Calculated properties

formula; space group; functional; computed band gap [eV]; experiment
CaNaAs; F-43m; an optimally tuned hybrid with spin-orbit coupling; 2.93; -
NaGeB3; Amm2; DFT (r2SCAN); 0.77; -
Mn4Ca5O10; P-1; r2SCAN+U; 0.94; -
KSbSe2; P-1; hybrid DFT (HSE06); 2.09; -
CdCsI3; Fmmm; hybrid DFT (HSE06); 4.38; -
AlAgTe2; Pna21; DFT (r2SCAN); 1.81; AlAgTe2 (I-42d): band gap 2.3 eV
Na2SrCoP2O8; P21/c; r2SCAN+U; 3.64; -
MgRhF6; R-3; hybrid DFT (HSE06); 2.19; -
Ir2Mn; Pnma; DFT (r2SCAN); 0.00; -
LaNaS2; P63/mmc; DD-r2SCANH with spin-orbit coupling; 3.81; -
BiLaSr2O6; P21; DFT (PBE); 2.07; -
LaBS3; Pna21; HSEsol; 3.35; band gap 3.18 eV
double perovskite YBa2SbO6; -; DD-r2SCANH with spin-orbit coupling; 7.01; -
Sr2YRuO6; P1; DFT (r2SCAN); 1.31; -
AlBe2Ti2; P4/mbm; DFT (PBE); 0.00; -
Lu3LiO5; C2; DD-r2SCANH with spin-orbit coupling; 7.08; -